In the lab, CuGaSe2 (I-42d) shows a band gap of 1.7 eV (experimental value quoted from Samanta). G0W0 and the Wannier-Mott model, for the lowest exciton, which may be dark or indirect gives chalcopyrite CuGaSe2 (on the r2SCAN structure) (remark: with the binding by the Wannier–Mott model) a calculated Eg^opt of 1.33 eV.